Simulation summary

Within r2SCAN+SOC, Y3CuSe6 (P-1) is found to have a volume of 25.3 Å³ per atom.

Measurements on unstrained In2S3 (R-3c) find a volume of 21.83 Å³/atom (diffraction). Within DFT-HSE06, In2S3 (Cc) (-4.5% uniaxial strain along [010]) is found to have a volume of 26.6 Å³ per atom.

In experiments on AuIn2 (Fm-3m), the volume is 22.91 Å³/atom (diffraction). Within r2SCAN+SOC, blue gold (AuIn2) is found to have a volume of 23.4 Å³ per atom.

Within DFT-PBEsol, CsCoC4O4 (I-4) (-0.5% biaxial strain in the (001) plane) is found to have a volume of 18.7 Å³ per atom.

Measurements on unstrained Bi3Se4 (R-3m) find a volume of 29.67 Å³/atom (diffraction). Within GFN1-xTB (tight binding), Bi3Se4 (R-3m) (-1% uniaxial strain along [0001]) (remark: doubtful: it relaxed to a cell whose proportions differ from the given one's by over 8%) is found to have a volume of 25.7 Å³ per atom.

Ti2ZnRh5 (I4/mmm) was studied in PET-OMAD-S (machine-learned potential), where its volume equals 13.7 Å³ per atom.

Within SevenNet-l3i5 (machine-learned potential), CdCu3O4 (Pm-3n) is found to have a volume of 11.0 Å³ per atom.

Within DFT-PBEsol, PbTaNbO6 (P1) (remark: doubtful: it relaxed to a cell whose proportions differ from the given one's by over 8%) is found to have a volume of 14.7 Å³ per atom.

Within BEEF-vdW, Pt5Ni3 (R-3m) is found to have a volume of 14.4 Å³ per atom.

GaAl2PAs2 (Imm2) (-1% biaxial strain in the (100) plane) was studied in PET-OMat-S+D3(BJ) (machine-learned potential), where its volume equals 21.6 Å³ per atom.

Hf4FeIr3 (I4/mmm) was studied in DFT-PBEsol, where its volume equals 16.7 Å³ per atom.

Within DFT-HSE06, Pt3Ni3Zn2 (Pmmm) is found to have a volume of 13.5 Å³ per atom.